{"compound": "Zr2Au (100)", "space_group": "I4/mmm, No. 139", "system": "6.6 Å film", "method": "PBE", "vacuum work function [eV]": 3.54}
{"compound": "ordered Ca0.25Sr0.75", "system": "film, in (111) orientation,, about 14 Å thick, with La for the outermost Ca", "method": "PBE", "vacuum work function [eV]": 2.75}
{"compound": "Co", "system": "film, in (0001) orientation,, about 14 Å thick", "method": "PBE", "vacuum work function [eV]": 4.95}
{"compound": "ordered NiGe0.5Si0.5 (010)", "space_group": "Pmc21, No. 26", "system": "16.9 Å film", "method": "r2SCAN", "vacuum work function [eV]": 4.38}
{"compound": "NbSe2", "space_group": "P63/mmc", "system": "sheet, 4 layers", "expt.": "NbSe2 (P63/mmc): work function 5.9 eV", "method": "PBE", "vacuum work function [eV]": 5.68}
{"compound": "Pt3Te2", "space_group": "I4/mmm, No. 139", "system": "ultrathin sheet, 3 layers", "method": "rev-vdW-DF2", "vacuum work function [eV]": 3.45}
{"compound": "ordered Sn0.75Si0.25 (110)", "space_group": "I-42d, No. 122", "system": "5.6 Å film", "method": "PBEsol", "vacuum work function [eV]": 4.19}
{"compound": "TaSn2S5Se", "space_group": "Cm", "system": "sheet, 2 layers", "method": "LDA", "remark": "doubtful", "vacuum work function [eV]": 6.05}
{"compound": "AsP", "system": "film, in (11-20) orientation,, about 9 Å thick, with Si for the outermost As", "method": "PBEsol", "vacuum work function [eV]": 5.01}
{"compound": "CoNiGeSi (010)", "space_group": "P21/m, No. 11", "system": "9.7 Å film", "method": "PBE", "vacuum work function [eV]": 4.63}
{"compound": "ScSn3 (0001)", "space_group": "P63/mmc, No. 194", "system": "8.4 Å film", "method": "PBEsol", "vacuum work function [eV]": 3.92}
{"compound": "CoNiSi4 (101)", "space_group": "P4/mmm, No. 123", "system": "9.2 Å film", "method": "PBEsol", "vacuum work function [eV]": 5.07}
{"compound": "Pt (110)", "system": "9.8 Å film", "expt.": "work function 5.4 eV ((110) face)", "method": "PBEsol", "vacuum work function [eV]": 5.40}
{"compound": "GeSb2Te4", "space_group": "R3m, No. 160", "system": "ultrathin sheet, 2 layers", "method": "LDA", "remark": "doubtful", "vacuum work function [eV]": 5.38}
{"compound": "PtFe", "system": "film, in (110) orientation,, about 8 Å thick", "method": "r2SCAN", "vacuum work function [eV]": 4.93}
{"compound": "AuGa (001)", "space_group": "Pnma, No. 62", "system": "6.3 Å film", "method": "r2SCAN", "vacuum work function [eV]": 4.16}
{"compound": "FePd (10-10)", "space_group": "R-3m, No. 166", "system": "4.7 Å film", "method": "PBE", "vacuum work function [eV]": 4.58}
{"compound": "CuSn4 (110)", "space_group": "Ccce, No. 68", "system": "5.6 Å film", "method": "PBE+D3", "vacuum work function [eV]": 4.23}
{"compound": "Ta2TiVC4", "space_group": "C2/m", "system": "(010) surface, 7.7 Å film", "method": "r2SCAN", "vacuum work function [eV]": 3.89}
{"compound": "MnFeNi (11-20)", "space_group": "P3m1, No. 156", "system": "3.6 Å film", "method": "PBE", "remark": "doubtful", "vacuum work function [eV]": 4.44}
{"compound": "ordered W0.5Mo0.5N (110)", "space_group": "Pmm2, No. 25", "system": "7.0 Å film", "method": "PBEsol", "vacuum work function [eV]": 3.89}
{"compound": "HfTiN (100)", "space_group": "Pmn21, No. 31", "system": "6.3 Å film", "method": "BLYP", "vacuum work function [eV]": 2.39}
{"compound": "WPb2 (0001)", "space_group": "P6222, No. 180", "system": "12.6 Å film", "method": "PBE", "vacuum work function [eV]": 4.16}
{"compound": "ordered NbAs0.75P0.25 (010)", "space_group": "Cm, No. 8", "system": "3.4 Å film", "method": "PBEsol", "vacuum work function [eV]": 4.97}
{"compound": "TiPtSi (001)", "space_group": "Pnma, No. 62", "system": "7.4 Å film", "method": "PW91", "vacuum work function [eV]": 3.99}
{"compound": "ordered Hf0.5Ti0.5 (100)", "space_group": "C2, No. 5", "system": "10.5 Å film", "method": "LDA", "vacuum work function [eV]": 3.32}
{"compound": "ordered Sc0.8Al0.2N (100)", "space_group": "C2/m, No. 12", "system": "4.5 Å film", "method": "PBEsol", "vacuum work function [eV]": 3.54}
{"compound": "MgCdZn2O4 (010)", "space_group": "Amm2, No. 38", "system": "8.0 Å film", "method": "PBE", "vacuum work function [eV]": 4.99}
{"compound": "CuSnO2", "space_group": "P4mm, No. 99", "system": "ultrathin sheet, 2 layers", "method": "PBE+D3", "remark": "doubtful", "vacuum work function [eV]": 5.33}
{"compound": "ordered W0.75Mo0.25Si2 (010)", "space_group": "Cmmm, No. 65", "system": "7.9 Å film", "method": "r2SCAN", "vacuum work function [eV]": 4.56}
{"compound": "Cr", "space_group": "Im-3m", "system": "(111) surface, 6.5 Å film", "expt.": "Cr (α, bcc, Im-3m): work function 4.5 eV", "method": "AM05", "vacuum work function [eV]": 3.87}
{"compound": "AlB2", "system": "film, in (10-11) orientation,, about 12 Å thick, with Zr for the outermost Al", "method": "PBE", "vacuum work function [eV]": 3.85}